Computed values

Sc3Fe2Co6Ni (R-3m) by PET-OMat-S (machine-learned potential) → shear modulus (Hill average) 49.64 GPa, Young's modulus (Hill average) 131.8 GPa, elastic constant C11 199.2 GPa, elastic constant C12 102.0 GPa, elastic constant C13 81.16 GPa, elastic constant C33 223.6 GPa
Sn2Zn2SeTe3 (P3m1) by PBE0 → computed band gap 1.59 eV
AlSnO3 (P-31m) by r2SCAN+D3(BJ) → formation energy -2.44 eV per atom
PdSiSe3 (C2/m), -2% uniaxial strain along [100] by r2SCAN+rVV10 → lattice constant a 14.33 Å, lattice constant b 3.584 Å, lattice constant c 9.557 Å, density 5.205 g/cm³, mean distance to the nearest neighbour 2.321 Å, shortest distance from Si to its first shell of neighbours 2.278 Å
tetragonal SrSnO3 (I4/mcm), -1.2% uniaxial strain along [110] by DFT-r2SCAN → onset of strong absorption (10 per μm) 4.181 eV, reflectance at 589 nm 11.33 %, refractive index at 589 nm 2.015, extinction coefficient at 589 nm 0.000, refractive index at 193 nm 2.302, extinction coefficient at 193 nm 0.329
Ti2CrAg (P4/mmm), in the Zr2CrAg lattice by DFT-PBEsol → density of states within about 0.2 eV of the Fermi level 1.015 states/eV per atom, shear modulus (Hill average) 19.00 GPa, Young's modulus (Hill average) 49.85 GPa, elastic constant C11 127.1 GPa, elastic constant C12 22.05 GPa, elastic constant C13 26.61 GPa
HfZrO4 (I41/a), +1% equibiaxial strain in (001), other strain components zero by DFT-PBEsol → energy relative to the unstrained cell 3.785 meV/atom, mean in-plane stress, positive in tension 5.927 GPa
MnCoZn6 (Fm-3m) by DFT-PBEsol → density of states within about 0.2 eV of the Fermi level 0.513 states/eV per atom, spin polarisation near the Fermi level -21.11 %, largest spin moment on one atom 2.286 μB
Tl2SnF6 (Fm-3m) by WC (remark: doubtful: it includes the strain energy of another functional's geometry) → formation energy -2.18 eV per atom
Sc2GeSe (P3m1) by MACE-MPA-0 (machine-learned potential) → volume 21.0 Å³ per atom
C19H14F6N2 (P-1) by r2SCAN+D3(BJ) (remark: doubtful: the cell isn't fully relaxed) → hole mass (harmonic mean over directions) 5.260 m_e
HfV3O6 (R-3), -0.8% biaxial strain in the (0001) plane by DFT-r2SCAN → energy relative to the unstrained cell 1.530 meV/atom, mean in-plane stress, positive in tension -2.292 GPa
Cs3AlF6 (I4/m) by DFT-HSE06 → density 4.414 g/cm³, mean distance to the nearest neighbour 2.189 Å, lattice constant a 6.572 Å, lattice constant c 9.401 Å, mean distance from the Cs site to its first shell of neighbours 3.128 Å
ErIrSi3 (I4mm) by PET-OMat-S (machine-learned potential) → lowest optical phonon at the zone centre (negative if imaginary) 89.15 cm⁻¹
USb2 (Pnma) by HSE12s → magnetic moment 0.69 μB per atom
C10H5F5Fe (P21/m), at 2 GPa by HSE06+D3 → computed smallest direct gap 4.894 eV
C3H3IO2 (Cmce), at 2 GPa by rVV10 → volume 11.9 Å³ per atom; vs expt.: C3H3IO2 (Cmce) at ambient pressure: volume 13.97 Å³/atom (213 K, diffraction)
Al2TeS4 (C2/m), +4.5% shear deformation between [010] and [100] by rev-vdW-DF2 → electron effective mass 0.38 electron masses
Sc2S2Te (Immm), (001) biaxial strain, ε = +1.5% by DFT-HSE06 → computed smallest direct gap 2.137 eV, hole mass (harmonic mean over directions) 0.298 m_e, energy relative to the unstrained cell 4.474 meV/atom, mean in-plane stress, positive in tension 1.945 GPa
SnCd3S4 (Pm) by DFT-HSE06 → computed smallest direct gap 2.216 eV, median energy of the optical transitions 5.964 eV
Rh3NiGa2 (P-3m1), ε = -3% along [1-100], all other strain components zero by MACE-MPA-0 (machine-learned potential) → energy relative to the unstrained cell 12.89 meV/atom, uniaxial stress, positive in tension -10.86 GPa
BaSrLaRuO6 (F-43m) by r2SCAN+rVV10 (remark: not the ground state) → magnetic moment 0.30 μB per atom
Zr4AuCu (I422) by DFT-PBEsol → formation energy -0.27 eV per atom
Ni2Ag3Cu2 (C2/m) by TM (remark: doubtful: it includes the strain energy of another functional's geometry) → formation energy 0.17 eV per atom